compound, space group, case, functional, remark, result, measured
NbVO4, "P-42_1m, No. 113", "(100) surface plane, 4.7 Å film", LDA, -, calculated bandgap 0.00 eV, -
chalcopyrite GaCuSe2, -, "(110) surface plane, 6.0 Å film", GGA-PBE, -, calculated min. direct gap 1.047 eV, bulk GaCuSe2 (I-42d): band gap 1.68 eV (bulk)
ordered GaTe0.5Se0.5, "P-6m2, No. 187", "point defect Se_Te⁰, 32-atom cell, from the pure elements", PBE+D3(BJ), -, formation energy E_f -0.57 eV, -
Al3AuLa, "I4mm, No. 107", "point defect Pd_Au, 1 in 5", r²SCAN, -, a-axis lattice constant 4.361 angstrom; c lattice constant 10.89 angstrom; average of the 5 shortest interatomic distances from the doping site 2.485 angstrom; ΔV/V (per-atom volumes) -0.369 %, -
VNbO5, "Pmn2_1, No. 31", "(100) surface plane, 3.7 Å film", GGA-PBE, -, surface energy per unit area 0.42 J/m^2, -
HfZr2TiSi4, Pm, "Ta substituting for Zr (site 1 of 2), 12.5% Ta", r²SCAN, -, a-axis lattice constant 5.205 angstrom; lattice parameter b 3.737 angstrom; c lattice constant 6.832 angstrom; average of the 7 shortest interatomic distances from the doping site 2.714 angstrom; ΔV/V (per-atom volumes) -1.121 %, -
Mo3S4Te2, -, "point defect Va_S⁰ (site 1 of 4) in a sheet, 27-atom cell", GGA-PBEsol, -, calculated max. energy gap near EF 0.872 eV; calculated energy gap between occupied and unoccupied states 0.872 eV, -
Ta2LiS4, -, "point defect Va_Ta⁰ in a sheet, 28-atom cell", GGA-PBEsol, doubtful, workfunction 5.83 eV, -
SnGeSeTe, Pm, -, LDA, doubtful: it includes the strain energy of another functional's geometry, formation energy -0.19 eV atom⁻¹, -
In2PN, "P-4m2, No. 115", "point defect As_P, 1 in 8", GGA-PBE, -, a-axis lattice constant 3.903 angstrom; c lattice constant 5.510 angstrom; average of the 4 shortest interatomic distances from the doping site 2.583 angstrom; ΔV/V (per-atom volumes) 0.719 %, -
Nb2AsP, Imm2, "(010) surface, 5.1 Å film", GGA-PBEsol, -, workfunction 4.42 eV, -
Ga6P5As, "Cm, No. 8", "point defect Zn_Ga (site 5 of 6), 1 in 18", GGA-PBE, -, a-axis lattice constant 13.15 angstrom; lattice parameter b 3.892 angstrom; c lattice constant 11.19 angstrom; average of the 4 shortest interatomic distances from the doping site 2.409 angstrom; ΔV/V (per-atom volumes) -0.237 %, -
GeSiP2, Cm, "sheet, 2 layers", PET-OMat-S+D3(BJ) (machine-learned potential), -, cleavage energy Ecl 0.35 J/m^2, -
V2CN, "P4/mmm, No. 123", "(110) surface plane, 10.3 Å film", GGA-PBEsol, -, electronic DOS in a window of about ±0.2 eV centered on the Fermi energy 0.704 states/eV per atom, -
rock-salt HoN, -, -, PET-OMat-S (machine-learned potential), not the ground state, average volume per atom 14.5 A^3/atom, volume 14.47 Å³/atom (diffraction)
orthorhombic PdGe, -, -, GGA-PBE, -, formation energy -0.45 eV atom⁻¹, -
Al2InGa3P6, Cm, -, r²SCAN, -, mh* (harmonic average over directions) 0.299 m₀; ΔE_mix vs. Cm InGaP2 and Cm AlGaP2 -0.760 meV/atom, -
PbFe4As, "P4mm, No. 99", -, rSCAN, -, calculated bandgap 0.00 eV, -
orthorhombic Cu2GeSe3, -, -, LDA, -, electronic DOS in a window of about ±0.2 eV centered on the Fermi energy 0.180 states/eV per atom, -
CdGeSe2, R3m, "sheet, 4 layers", LDA, doubtful, workfunction 6.15 eV, -
Pd3Co4, "C2/m, No. 12", -, EAM (force field), -, K0 186 GPa, -
Cs2PdPt2Se4, Fmmm, -, GGA-PBEsol, -, average volume per atom 28.5 A^3/atom, -
ordered Mg2Si0.5Ge0.5, "P4/mmm, No. 123", "(101) surface plane, 10.9 Å film", HSE03, -, conduction band minimum below the vacuum level 2.68 eV, -
ZnMn2S3, "Immm, No. 71", -, PET-OMat-S (machine-learned potential), not the ground state; without LO-TO splitting, top zone-centre optical mode 243 1/cm, -
ordered PtGe0.5Si0.5, "Pmn2_1, No. 31", "(100) surface plane, 7.2 Å film", GGA-PBE, doubtful: it includes the strain energy of another functional's geometry, surface energy per unit area 1.24 J/m^2, -
ordered Hf0.25Zr0.75O2, "Amm2, No. 38", -, GGA-PBEsol, -, calculated max. energy gap near EF 4.065 eV; calculated energy gap between occupied and unoccupied states 4.065 eV, -
ordered Bi2Se1.5Te1.5, "Pm, No. 6", -, PBE+D3(BJ), -, a-axis lattice constant 11.81 angstrom; lattice parameter b 4.230 angstrom; c lattice constant 12.22 angstrom, -
zinc-blende AlSb, -, "(110) surface plane, 4.4 Å film", r²SCAN, -, mean nearest-neighbour (NN) spacing 2.614 angstrom; height difference between the highest and lowest nuclei in the film 2.719 angstrom; shortest interatomic distance 2.614 angstrom, -
Cu, "Fm-3m, No. 225", -, GGA-PBEsol, -, Poisson's ratio (Hill) 0.350; polycrystalline P-wave velocity 5.085 km s⁻¹; S-wave velocity of the polycrystalline material 2.440 km s⁻¹; θD^el 363.7 K, "Poisson's ratio 0.35 (annealed), longitudinal speed of sound 5.01 km/s (298 K), transverse speed of sound 2.26 km/s (polycrystal, 293 K), Debye temperature 344 K (fcc, 0 K, from elastic constants)"
AlInCu2O4, "C2/m, No. 12", -, r²SCAN+rVV10, doubtful: it includes the strain energy of another functional's geometry, formation energy -1.81 eV atom⁻¹, -
Sc4In3N7, C2/m, "neutral In vacancy (site 2 of 2), 42-atom cell, from the pure elements", GGA-PBE, doubtful: it includes the strain energy of another functional's geometry, formation energy E_f 3.83 eV, -
CdAg2Li, "Fm-3m, No. 225", "point defect Ag_Cd⁰, 32-atom cell, from the pure elements", GGA-PBE, doubtful, formation energy E_f 0.29 eV, -